DFT results

[PET-OMat-S (machine-learned potential)] MnFe2CoNi8 (space group P4/mmm), -4.5% uniaxial strain along [001]: elastic strain energy = 10.30 meV/atom, σ_uniaxial (tensile > 0) = -6.201 GPa
[r2SCAN] monoclinic Pb2SSe (space group C2/m): a = 14.26 Å, unit-cell edge length b = 4.296 Å, unit-cell edge length c = 7.439 Å, ρ = 7.778 g/cm3, average nearest-neighbour interatomic distance = 3.018 Å, β angle of the conventional unit cell = 99.99 °
[PET-OMat-S (machine-learned potential)] orthorhombic Co4MoTi (space group Pmma): volume = 12.1 Å³/atom
[r2SCAN+D3(BJ)] HfPtS4 (space group P2/m), -0.75% biaxial strain in the (100) plane: a = 5.814 Å, unit-cell edge length b = 3.562 Å, unit-cell edge length c = 5.883 Å, ρ = 6.841 g/cm3, average nearest-neighbour interatomic distance = 2.434 Å, minimum first-shell distance around Hf = 2.522 Å
[PBEsol] tetragonal Sr2Rb5As3 (space group I4/mmm), keeping the K5Sr2As3 lattice: calculated bandgap energy = 0.15 eV
[PBEsol] monoclinic Nb2AsP (space group Cm), uniaxially strained by -3% along [100]: volume = 16.1 Å³/atom
[r2SCAN] Ta3CP2 (space group R32): volume = 14.4 Å³/atom
[PBE] monoclinic AlGa2BAs4 (space group Pm), uniaxially strained by -1.5% along [100]: distance from Al to its farthest first-shell neighbor = 2.460 Å, mean transverse normal strain = 0.467 %
[LDA] cubic Zr3N4 (trizirconium tetranitride) (space group Fd-3m): volume = 13.0 Å³/atom; vs experiment: Zr3N4 (I-43d): volume 10.94 Å³/atom (diffraction)
[GLLB-SC] monoclinic Ge3SiO8 (space group P2), (001) biaxial strain, ε = +0.5%: harmonic average of the effective mass of holes over crystal directions = 1.055 m₀
[LDA] In3AlO6 (space group R3): volume = 11.3 Å³/atom
[PBEsol+D3] Sb2S3, sheet, +0.5% biaxial strain in its plane: ionisation energy = 5.95 eV